Computed values

When a neutral Si vacancy (site 2 of 2) in SnGe2Si3N8 in #5 (supercell size: 28 atoms) is calculated with LDA, the cell spin magnetic moment is 3.999 Bohr magnetons and the maximum site-projected spin moment is 0.297 Bohr magnetons.
When LiNbO3 in #15 is calculated with MACE-MPA-0+D3(BJ) (machine-learned potential), the volume per atom is 12.1 A^3/atom. Experiment gives LiNbO3 (R3c) a volume of 10.62 Å³/atom (293 K, diffraction).
When a neutral O vacancy (site 1 of 6) in HfZr3O8 in #25 (24 atoms per supercell, pure elements as reference) is calculated with PBE (remark: doubtful: it includes the strain energy of another functional's geometry), the formation enthalpy is 5.82 eV.
When a neutral P-on-Zn antisite in chalcopyrite ZnSiP2 (32 atoms per supercell, pure elements as reference) is calculated with SevenNet-l3i5 (machine-learned potential), the formation enthalpy is 2.41 eV.
When a HfNbN2(010) slab in #12 (thickness t = 6.1 Å) is calculated with PET-MAD-S 1.6 (machine-learned potential), the surface energy σ is 2.78 J m⁻².
When GaAlPSb in #156 is calculated with PET-OMAD-S (machine-learned potential), the lowest zone-centre optic mode frequency (negative when imaginary) is 53.60 1/cm.
When LiCa2Mg2B3N6 in Fmmm is calculated with LDA (remark: doubtful: it includes the strain energy of another functional's geometry), the mixing energy relative to LiCa4B3N6 and LiMg4B3N6 in the Im-3m structure is -20.13 meV/atom.
When In2Ga3Sb5 in #44 is calculated with MACE-MPA-0 (machine-learned potential) (remark: without LO-TO splitting), the highest phonon wavenumber at q = 0 (without LO–TO splitting) is 196 1/cm.
We ran PBEsol on W in #229 and found that its bulk modulus K is 324 GPa. Measurements on it find a bulk modulus of 300 GPa (bcc, single crystal, 298 K, derived from measured single-crystal elastic constants).
When Sn2STe3 in #10 is calculated with PBEsol+D3(BJ), the computed band gap E_g is 0.00 eV.
We ran PBEsol on PdPtSTe in #25 and found that its a-axis length is 3.695 angstrom, its b-axis lattice constant is 3.705 angstrom and its cell parameter along the c axis is 6.447 angstrom.
When Sr2CaHg3 in #164 is calculated with MACE-MPA-0 (machine-learned potential), the bulk modulus K is 28 GPa.
When an InGaNSb(11-20) slab in #160 (thickness t = 3.9 Å) is calculated with PW91, the electron affinity χ is 3.55 eV.
We ran revTPSS on CsSnICl2 in #123 and found that its conduction-band effective mass is 0.09 m_e.
We ran r²SCAN+rVV10 on I substituting for Se (next to 3 Hf) in TaHfSe4 in P-6m2 (1 in 16) (remark: doubtful: it includes the strain energy of another functional's geometry) and found that its substitution energy is 0.05 eV.
When a nanosheet of 1T-GeI2 (3L) is calculated with r²SCAN+rVV10, the electron affinity χ is 3.69 eV.
When a nanosheet of Hf3ZrSe8 in #12 (1-layer) is calculated with rev-vdW-DF2, the formation energy is -1.29 eV per atom.
We ran LDA on a TaMoN(100) slab in #129 (thickness t = 4.6 Å) and found that its electron work function is 4.03 eV.
We ran PW91 on the (11-20) surface of AuPdSn2 in P-3m1 (8.5 Å film) and found that its D(E) averaged from about 0.2 eV below to about 0.2 eV above E_F is 0.535 states/eV per atom.
We ran SevenNet-l3i5 (machine-learned potential) on a neutral Nb vacancy in 211 MAX phase Nb2AlC (32 atoms per supercell, pure elements as reference) and found that its formation enthalpy is 3.70 eV.
When Se replacing I in a sheet of ZnI2 (1 in every 24 substituted) is calculated with r²SCAN, the substitution energy is 1.35 eV.
We ran PBEsol on a neutral Cs vacancy in NaCl-type CsI (supercell size: 32 atoms) and found that its cell spin magnetic moment is 0.977 Bohr magnetons and its maximum site-projected spin moment is 0.076 Bohr magnetons.
When P replacing C (next to 1 Nb and 5 Ta) in Ta3NbC4 in #65 (1 in every 16 substituted) is calculated with rSCAN (remark: doubtful: it includes the strain energy of another functional's geometry), the substitution energy is 1.85 eV.
We ran MS2 on a CoPtGeSi(100) slab in #4 (thickness t = 4.8 Å) and found that its D(E) averaged from about 0.2 eV below to about 0.2 eV above E_F is 0.813 states/eV per atom.
We ran r²SCAN+SOC on Si replacing B in WB4 in #71 (+1.5% (001) epitaxial strain, dopant fraction 1/32) and found that its D(E) averaged from about 0.4 eV below to about 0.4 eV above E_F is 0.109 states/eV per atom.
We ran WC on HfSnGe2O8 in C222 and found that its computed band gap E_g is 1.78 eV.
We ran PBE+D3(BJ) on a neutral Se-on-Sb antisite (site 3 of 3) in BiSb3Se2Te4 in #8 (30 atoms per supercell, pure elements as reference) and found that its formation enthalpy is 1.22 eV.
When a CoFe(110) slab in #221 (thickness t = 3.9 Å) is calculated with PET-OMat-S (machine-learned potential), the surface energy σ is 2.28 J m⁻².
When a neutral F vacancy (site 1 of 2) in Y2PF3 in Cmmm (24-atom cell, from the pure elements) is calculated with SevenNet-0 (machine-learned potential), the formation enthalpy is 5.56 eV.
We ran PET-OMat-S (machine-learned potential) on MgSc2V2Cd in Cmmm and found that its lowest zone-centre optic mode frequency (negative when imaginary) is 80.23 1/cm.
We ran PBEsol on P replacing S in PbSnSSe in #25 (P doping level: 12.5%) and found that its a-axis length is 4.165 angstrom, its b-axis lattice constant is 5.906 angstrom, its cell parameter along the c axis is 4.284 angstrom, its mean distance between the dopant and its 6 nearest neighbours is 2.883 angstrom and its ΔV/V (per-atom volumes) is -0.723 %.
We ran r²SCAN on GaB2Al3N6 in P31m and found that its directional harmonic mean hole mass ⟨1/m_h*⟩⁻¹ is 0.673 m_e and its mixing energy relative to GaAlN2 and BAlN2 in the P3m1 structure is -42.58 meV/atom.